crystal, space group, system, method, remark, result, measured
CdCuO2, R3m, -, DFT-PBE, -, volume 14.2 Å^3/atom, -
orthorhombic Ba2OFCl, "Cmme, #67", -, DFT-PBE, doubtful, direction-averaged hole mass m_h (harmonic mean) 2.857 m0, -
PbSnSSe, Pmm2, +3.6% shear strain between [100] and [010], DFT-PBE, -, mean NN distance 2.901 Å; shortest bond length from Sn to its first coordination sphere 2.894 Å; maximum first-shell Sn–neighbour separation r_max 3.162 Å, -
trigonal SnSi5C3Ge3, "P3m1, #156", -, PET-MAD-S 1.6 (machine-learned potential), -, lowest zone-center optical phonon frequency (negative if imaginary) -33.22 cm⁻¹, -
rhombohedral Zn3HgCdS5, "R3m, #160", -, DFT-r2SCAN, -, a-axis lattice constant 3.932 Å; cell length c 49.06 Å; mass density 5.077 g/cc; mean NN distance 2.386 Å; shortest bond length from Cd to its first coordination sphere 2.498 Å; maximum first-shell Cd–neighbour separation r_max 2.515 Å, -
SbFeNi2O6, R3, -2% biaxial strain in the (0001) plane, PET-OMat-S (machine-learned potential), -, volume 10.7 Å^3/atom, -
monoclinic SnSiO4, "P21/c, #14", -, HSE06@PBE, -, calculated energy gap 3.98 eV, -
monoclinic W2GaCuO8, "P2, #3", +1.5% isotropic strain within the (001) plane, DFT-PBEsol, -, a-axis lattice constant 4.667 Å; b lattice parameter 5.719 Å; cell length c 4.864 Å; mass density 8.045 g/cc; mean NN distance 1.884 Å; shortest bond length from W to its first coordination sphere 1.815 Å, -
rhombohedral InSbSe3, "R3m, #160", -, DFT (LDA), -, enthalpy of formation -0.38 eV/atom, -
trigonal PbCdAu3, "P3m1, #156", -, DFT-PBEsol, without LO-TO splitting, highest-frequency Γ mode without LO–TO splitting 131 cm⁻¹, -
Ba2ZrSnO6, P4/mmm, -, SevenNet-l3i5 (machine-learned potential), -, VRH shear modulus G 88.76 GPa; Hill-averaged Young's modulus 221.7 GPa; C11 267.1 GPa; C12 98.63 GPa; C13 81.33 GPa; C33 268.1 GPa, -
Hf2CN, Pm, +3.6% shear strain between [001] and [100], DFT-r2SCAN, -, mean NN distance 2.249 Å; shortest bond length from C to its first coordination sphere 2.233 Å; maximum first-shell C–neighbour separation r_max 2.356 Å, -
gamma-TiCu, P4/nmm, -, SCAN, -, electronic DOS in a window of about ±0.2 eV centered on the Fermi energy 0.576 states/eV per atom; average v_F 3.729 10⁵ m/s, -
hexagonal MnCoP, "P-62m, #189", -, DFT-PBE, -, magnetic moment per atom 0.99 Bohr magnetons per atom, "MnCoP (Pnma): saturation moment per atom 1.01 μB (powder, magnetization)"
PbSrZr2O6, P4/mmm, -, DFT-PBEsol, -, volume 14.1 Å^3/atom, -
rhombohedral CrHfC2, "R-3m, #166", -, DFT (LDA), -, magnetic moment per atom 0.00 Bohr magnetons per atom, -